{"formula": "lithium strontium molybdenum nitride Li2SrMo2N4", "sg": "R-3m, rhombohedral", "xc": "r²SCAN", "calculated min. direct gap [eV]": 1.44}
{"formula": "matlockite-type lead fluoroiodide", "xc": "HSE06+D3", "calculated min. direct gap [eV]": 2.48, "mass density [g cm⁻³]": 7.73, "energy above the convex hull of competing phases [meV/atom]": -18}
{"formula": "LiInW2O8 (lithium indium tungstate)", "sg": "C2/c, monoclinic", "xc": "HSE06", "calculated min. direct gap [eV]": 4.73}
{"formula": "tetragonal yttrium oxychloride", "sg": "P4/nmm, tetragonal", "xc": "HSE06", "calculated min. direct gap [eV]": 6.44}
{"formula": "Na3Mg2SbO6", "sg": "C2/m, monoclinic", "xc": "HSE06", "calculated min. direct gap [eV]": 5.28}
{"formula": "LiBaHTe", "sg": "P3m1, trigonal", "xc": "HSE06", "calculated min. direct gap [eV]": 3.91}
{"formula": "CaNH (calcium imide)", "sg": "Pnma, orthorhombic", "xc": "r²SCAN", "calculated min. direct gap [eV]": 2.42}
{"formula": "YTaON2", "sg": "Cc", "xc": "HSE06", "calculated min. direct gap [eV]": 3.36, "mass density [g cm⁻³]": 8.28, "measured": "YTaON2 (alloy, Pnma): band gap 2.1 eV (diffuse reflectance)"}
{"formula": "CsCu2I3", "sg": "Cmcm", "xc": "HSE06", "calculated min. direct gap [eV]": 3.24}
{"formula": "scheelite-type lead(II) tungstate", "xc": "HSE06", "calculated min. direct gap [eV]": 4.54, "measured": "band gap 3.9 eV (scheelite)"}
{"formula": "Li2Be3SiN4", "sg": "P-3m1, trigonal", "xc": "HSE06", "calculated min. direct gap [eV]": 5.36}
{"formula": "lithium beryllium aluminum oxide LiBe3AlO5", "sg": "P3m1, trigonal", "xc": "HSE06", "calculated min. direct gap [eV]": 9.13}
{"formula": "TlBeAsS3", "sg": "Cmce, orthorhombic", "xc": "HSE06", "calculated min. direct gap [eV]": 2.26}
{"formula": "cesium calcium tin chloride Cs2CaSnCl6", "sg": "Fm-3m, cubic", "xc": "HSE06", "calculated min. direct gap [eV]": 4.46}
{"formula": "samarium protactinium oxide SmPaO4", "sg": "I41/amd, tetragonal", "xc": "r²SCAN", "remark": "4f levels left out", "calculated min. direct gap [eV]": 3.35}
{"formula": "Sr(OH)2 (strontium hydroxide)", "sg": "Pnma, orthorhombic", "xc": "HSE06", "calculated min. direct gap [eV]": 6.17}
{"formula": "BiCdO2Br", "sg": "P21/m", "xc": "HSE06", "calculated min. direct gap [eV]": 3.90}
{"formula": "ordered Mg0.25Hg0.5Cd0.25S", "sg": "P-4m2, tetragonal", "xc": "HSE06", "calculated min. direct gap [eV]": 1.12}
{"formula": "strontium tin selenide Sr3SnSe4", "sg": "R-3m, rhombohedral", "xc": "HSE06", "calculated min. direct gap [eV]": 2.07}
{"formula": "SnTeO5", "sg": "P21/c, monoclinic", "xc": "HSE06", "calculated min. direct gap [eV]": 2.34}
{"formula": "Tl3ErBr6", "sg": "C2", "xc": "HSE06", "remark": "4f levels left out", "calculated min. direct gap [eV]": 3.91}
{"formula": "monoclinic Cu2SiS3", "xc": "HSE06", "calculated min. direct gap [eV]": 2.46, "measured": "band gap 2.56 eV (powder)"}
{"formula": "K2ZnGeO4", "sg": "I-4", "xc": "HSE06", "calculated min. direct gap [eV]": 4.71}
{"formula": "BiCuO2", "sg": "R-3m", "xc": "HSE06", "calculated min. direct gap [eV]": 2.94}